Simulation summary

Task: estimate the AM05+U result for α-nickel molybdate.
Answer: highest spin magnetic moment among all atomic sites 1.737 μ_B
Experimentally, it has an ordered moment of 1.45 μB (for Ni, 1.5 K, neutron powder diffraction).

Task: estimate the HSE06 result for the (001) YMoO3 surface (Pnma) (10.4 Å thick film) (remark: not the ground state; doubtful: two programs disagree under PBEsol).
Answer: highest spin magnetic moment among all atomic sites 1.908 μ_B

Task: estimate the rMS-RPBEl result for an Al dopant on a Zn site (AlZn) (4-fold site) in CrZnSF5 (P1) (1 out of 4).
Answer: highest spin magnetic moment among all atomic sites 2.867 μ_B

Q: What does r2SCAN give for KVS2O8 (R-3)?
A: The highest spin magnetic moment among all atomic sites is 1.675 μ_B.

Task: estimate the r2SCAN result for Ca5CoO6 (C2/m).
Answer: highest spin magnetic moment among all atomic sites 2.667 μ_B

Q: What does r2SCAN+D3(BJ) give for a neutral S vacancy (VS) in NaAuS (P6_3/mmc) (simulation box of 24 atoms)?
A: The highest spin magnetic moment among all atomic sites is 0.000 μ_B.

Q: What does HSE06 give for a F dopant on an O site (FO) (1-fold site) in rubidium indium molybdate (P-3m1) (1 out of 24) (remark: doubtful: differences from other cells or methods may come from unequal k-meshes, smearings or other settings)?
A: The highest spin magnetic moment among all atomic sites is 0.458 μ_B.

Task: estimate the r2SCAN+rVV10 result for the (010) ZnVO3 surface (Cmcm) (15.2 Å thick film).
Answer: highest spin magnetic moment among all atomic sites 0.787 μ_B

Q: What does HISS give for Cs4RuO4 (I4/m) (remark: not the ground state)?
A: The highest spin magnetic moment among all atomic sites is 1.233 μ_B.

Q: What does BLYP give for Ba3NiO4 (R-3c)?
A: The highest spin magnetic moment among all atomic sites is 1.253 μ_B.

Task: estimate the HSEsol result for NbFe2Te3 (P2_1/m).
Answer: highest spin magnetic moment among all atomic sites 3.134 μ_B

Task: estimate the PBEsol result for a Re dopant on a Ru site (ReRu) in Ca2LaRuO6 (R-3) (1 out of 4).
Answer: highest spin magnetic moment among all atomic sites 1.722 μ_B

Task: estimate the PBEsol result for Rb2AgCrCl6 (R-3).
Answer: highest spin magnetic moment among all atomic sites 2.768 μ_B

Q: What does HSE06 give for Cu2AlFeS4 (I-4)?
A: The highest spin magnetic moment among all atomic sites is 3.847 μ_B.

Q: What does r2SCAN give for ZnMnSiO5 (P-1) (remark: not the ground state)?
A: The highest spin magnetic moment among all atomic sites is 2.643 μ_B.

Task: estimate the HISS result for RbTbS2 (R-3m).
Answer: highest spin magnetic moment among all atomic sites 5.988 μ_B